Simulation summary

Crystal  Symmetry  Method  Remark  Volume [Å³ per atom]  observed
tetragonal ClNa3O4W  P4/nmm  revPBE+D3  D3 may have made this false  16.8  volume = 16.83 Å³/atom (293 K, diffraction)
gahnite (zinc aluminate)  -  DFT (PBEsol)  -  9.5  volume = 9.44 Å³/atom (diffraction)
Magnéli phase V5O9  P-1  AM05  -  9.8  volume = 9.99 Å³/atom (diffraction)
tetragonal neodymium tetraboride (NdB4)  P4/mbm  r²SCAN+D3  -  10.7  volume = 10.56 Å³/atom (diffraction)
cubic hafnium(IV) nitride  I-43d  r²SCAN0  -  10.7  volume = 10.75 Å³/atom (diffraction)
rock-salt VO  Fm-3m  revTPSS  -  9.4  volume = 8.74 Å³/atom (diffraction)
alpha-BaZn2As2  Pnma  DFT (r2SCAN)  -  23.3  volume = 23.19 Å³/atom (diffraction)
half-Heusler lithium zinc nitride  -  r²SCAN+D3  -  9.4  volume = 9.67 Å³/atom (diffraction)